Calculated properties

At the PBE+D3(BJ) level, T2-MgAl2C2 (ε_biax = +1.6% in the (11-20) plane, all other strains zero) (remark: doubtful) shows a hole mass (harmonic mean over directions) of 0.626 m_e.
When BaFCl (P4/nmm) at ambient pressure is measured, the volume is 23.56 Å³/atom (diffraction). At the PBEsol level, zhangpeishanite (BaFCl) (at 6 GPa) shows a volume of 20.6 Å³ per atom.
According to PET-OMAD-S (machine-learned potential), D022 VAl3 has a bulk modulus of 115 GPa.
At the PBEsol level, Cs2AuSbCl6 in Fm-3m, no. 225 shows a volume of 29.4 Å³ per atom.